Simulation summary

formula	space group	system	method	result	observed
Li2AuIn2	I41/amd	-	r²SCAN	bulk resistivity at room temperature 15.8 micro-ohm cm	-
K2HfS2F2	C2/m, no. 12	-	r²SCAN	theoretical density 3.99 g/cm^3; formation energy ΔEcp relative to the most competing phases -58 meV per atom; cohesive energy per atom 4.88 eV atom⁻¹	-
Sr10Al2ClF25	Fd-3m, no. 227	-	r²SCAN	theoretical density 4.35 g/cm^3; formation energy ΔEcp relative to the most competing phases -7 meV per atom; cohesive energy per atom 5.40 eV atom⁻¹	-
Cs2HF	P4/mmm, no. 123	-	HSE06	calculated bandgap energy 4.67 eV	-
barium cyanamide (BaCN2)	R-3m, no. 166	-	r²SCAN, averaged at 300 K	avg. mh* 1.346 m_e	-
lithium trifluoroberyllate (LiBeF3)	P-42_1c, no. 114	-	HSE06, on the structure from r²SCAN+rVV10	high-frequency dielectric constant (HSE06) 1.58	-
Si3H6S	P1	-	r²SCAN+rVV10	theoretical density 1.33 g/cm^3; formation energy ΔEcp relative to the most competing phases 51 meV per atom; cohesive energy per atom 3.22 eV atom⁻¹	-
Nb2NClF6	Pma2, no. 28	-	r²SCAN+D4	enthalpy of formation -2.76 eV atom⁻¹	-
LiZr2N3	C2/m, no. 12	-	r²SCAN, of the electrons alone	optical refractive index 3.036; birefringence 0.104	-
Ag2HgTiS4	I-4	-	HSE06	calculated smallest valence-to-conduction band separation at the same k-point 2.17 eV; calculated Eg (with SOC) 1.65 eV	-
germanium disulfide (GeS2)	P4_2/nmc, no. 137	-	r²SCAN+rVV10	cell volume per atom 22.2 A^3/atom	GeS2 (I-42d): volume = 22.88 Å³/atom (diffraction)
TaNBr	Pmmn, no. 59	compare: mixture	LDA	LDA equilibrium volume 18.27 A^3/atom; LDA-calculated formation enthalpy ΔHf at 0 K -1.194 eV atom⁻¹	-
BaAg2Se2	P6_3/mmc, no. 194	-	r²SCAN+rVV10, averaged at 300 K	avg. mh* 0.35 m_e	-
RbHg2PBr2	P-4m2	-	a fit to the RPA's screening (on r²SCAN's bands)	inverse screening length 1.14 Å⁻¹	-
ordered Sn0.5Ge0.5F2	P2_1, no. 4	-	HSE06	calculated bandgap energy 4.76 eV	-
Rb2Ag2SeS	Amm2, no. 38	-	DD-RSH-CAM with spin-orbit coupling	calculated difference between the lowest direct and fundamental band gaps (E_dir − Eg) in DD-RSH-CAM 0.45 eV	-